Computed values

At the DFT (PBEsol) level, SrAlInSnO6 (space group R3) shows a ΔE_f of -2.28 eV per atom.
According to DFT (PBEsol), NiCu3 (space group Pmmm) has an average volume per atom of 11.1 Å³ per atom.
According to DFT (r2SCAN), ReInAl2 (space group I4/mmm) has a density of electronic states g(E) within roughly 0.2 eV on either side of the Fermi level of 0.382 states/eV per atom and a mean carrier speed at the Fermi energy of 4.213 10⁵ m/s.
According to rSCAN, Rh4Bi4Se3S (space group R3) (uniaxial strain ∥ [11-20]: +0.8%) has a theoretical energy gap of 0.36 eV.
According to hybrid DFT (HSE06), In3AlAsSb3 (space group P3m1) has a modulus of rigidity (Hill average) of 26.21 GPa, an E_VRH of 66.84 GPa, a C11 of 86.73 GPa, a C12 of 34.28 GPa, a C13 of 25.15 GPa and a C33 of 102.9 GPa.
According to DFT (r2SCAN), CsScBiH (space group P3m1) has a lowest q = 0 optical phonon frequency ν_opt (minus sign if imaginary) of 47.51 cm-1, an orientationally averaged electronic relative permittivity ε_r,∞ of 5.903 and a directionally averaged long-wavelength refractive index of 2.430.
According to DFT (LDA), Hf2NbSe2Te4 (space group P3m1) (uniaxial strain ∥ [11-20]: +1%) has an average volume per atom of 25.5 Å³ per atom.
When CsMgCl3 (P63/mmc) at ambient pressure is measured, the band gap is 8.5 eV. According to hybrid DFT (HSE06), cubic perovskite CsMgCl3 (P = 2 GPa) has a theoretical energy gap of 5.76 eV.
According to RPA@r2SCAN, PtAg (space group P-3m1) has a ΔE_f of -0.01 eV per atom.
As measured, unstrained Ti2Sn (P63/mmc) has a volume of 17.81 Å³/atom (diffraction). According to DFT (r2SCAN), Ti2Sn (space group P6_3/mmc) (-1.5% biaxial strain parallel to (0001)) has an average volume per atom of 17.7 Å³ per atom.
At the rVV10 level, Zr2Sn2PtS10 (space group P-3m1) shows an average volume per atom of 22.5 Å³ per atom.
Experiment gives HAlO2 (Cmc21) a formation enthalpy of -994.2 kJ/mol (powder, 298 K, high-temperature oxide-melt drop solution calorimetry). At the DFT (r2SCAN) level, boehmite (HAlO2) (space group Cmc2_1) (remark: doubtful: it includes the strain energy of another functional's geometry) shows a ΔE_f of -2.49 eV per atom.
According to DFT (r2SCAN), Ag2CdHfSe2Te2 (space group Fmm2) has a ΔE_f of -0.57 eV per atom.
At the SevenNet-l3i5 (machine-learned potential) level, Ca4Sc2Ga4O13 (space group I-42m) shows a ΔE_f of -2.57 eV per atom.
At the rVV10 level, Sr2SI2 (space group P-3m1) shows a bulk modulus B of 22 GPa.
At the hybrid DFT (HSE06) level, Ba4BiAsO8 (space group Cmmm) (uniaxial strain ∥ [100]: -1.5%) shows a length of lattice vector a of 5.755 Å, a b-axis length of 13.53 Å, a unit cell dimension c of 5.946 Å, a density ρ of 6.895 g/cm^3, an average distance from each atom to its closest neighbor of 2.185 Å and a shortest Bi–neighbor distance in the first coordination shell of 2.294 Å.